DFT results

Crystal; Symmetry; System; Theory; Remark; Result; experiment
4H-ZnS; -; -; AM05+U; -; "computed max. energy gap near E_F 2.496 eV; computed E_LUMO − E_HOMO 2.496 eV"; band gap = 3.85 eV (4H)
Hf2Se3Te; Pm; -; evGW0@r2SCAN; -; "computed max. energy gap near E_F 0.490 eV; computed E_LUMO − E_HOMO 0.490 eV"; -
cubic CuBC4N4; P-43m, #215; substitutional Al impurity at the Cu site, 1-in-4 replacement; HSE06 hybrid DFT; -; "computed max. energy gap near E_F 3.340 eV; computed E_LUMO − E_HOMO 0.258 eV; net μ_spin per cell 2 μB; highest spin magnetic moment among all atomic sites 0.154 μB"; -
orthorhombic In2Ga2P3As; Fmm2, #42; neutral As vacancy, cell size N_atoms = 32; HSE06 hybrid DFT; -; "computed max. energy gap near E_F 0.676 eV; computed E_LUMO − E_HOMO 0.142 eV; net μ_spin per cell 1 μB; highest spin magnetic moment among all atomic sites 0.102 μB"; -
wurtzite InAs; -; -; HSE06 hybrid DFT; -; "computed max. energy gap near E_F 0.493 eV; computed E_LUMO − E_HOMO 0.493 eV"; InAs (wurtzite, P63mc): band gap = 0.44 eV (nanostructure, 300 K, polarized photocurrent spectroscopy)
Na3Ca3InP4; P63mc; -; MS1; -; "computed max. energy gap near E_F 1.411 eV; computed E_LUMO − E_HOMO 1.411 eV"; -
trigonal Zn8S3Se3Te2; P3m1, #156; -; HSE06 hybrid DFT; -; "computed max. energy gap near E_F 1.307 eV; computed E_LUMO − E_HOMO 1.307 eV"; -
rhombohedral Cd7STe6; R3m, #160; substitutional Ga impurity at the Cd site (site 5 of 7), 1-in-21 replacement; HSE06 hybrid DFT; -; "computed max. energy gap near E_F 1.025 eV; computed E_LUMO − E_HOMO 0.000 eV"; -
monoclinic YGaO3; C2/c, #15; neutral O vacancy (site 1 of 3), cell size N_atoms = 40; GW (G0W0 from HSE06); -; "computed max. energy gap near E_F 4.978 eV; computed E_LUMO − E_HOMO 4.978 eV"; -
monoclinic Hg3ZrSe2Br6; P21/c, #14; substitutional Al impurity at the Hg site (site 1 of 2), x_Al = 8.33%; HSE06 hybrid DFT; doubtful: a missing or small moment may come from starting with too little spin, or none; "computed max. energy gap near E_F 2.572 eV; computed E_LUMO − E_HOMO 0.000 eV"; -
orthorhombic Zn3V2O8; Cmce, #64; -; DD-r2SCANH; -; "computed max. energy gap near E_F 5.069 eV; computed E_LUMO − E_HOMO 5.069 eV"; band gap = 2.96 eV (powder, UV-vis absorption edge with integrating sphere)
rhombohedral CoSnF6; R-3, #148; substitutional Cu impurity at the Co site, 1-in-4 replacement; HSE06 hybrid DFT; doubtful; computed max. energy gap near E_F 2.731 eV; -
orthorhombic As2S5; Fdd2, #43; -; HSE06 hybrid DFT; -; "computed max. energy gap near E_F 3.099 eV; computed E_LUMO − E_HOMO 3.099 eV"; As2S5 (amorphous): optical gap = 2.2 eV (optical absorption edge)
Ga5AlP3Sb3; Pmm2; neutral Ga-on-Sb antisite (site 3 of 3), 24-atom cell; HSE06 hybrid DFT; doubtful; computed max. energy gap near E_F 0.337 eV; -
In3Ga2Al3N8; Cmm2; -; SCAN0; -; "computed max. energy gap near E_F 3.203 eV; computed E_LUMO − E_HOMO 3.203 eV"; -
SrSiO3; P-1; Se substituting for O (site 7 of 9), 1 in 18; DD-r2SCANH; -; "computed max. energy gap near E_F 7.183 eV; computed E_LUMO − E_HOMO 7.183 eV"; -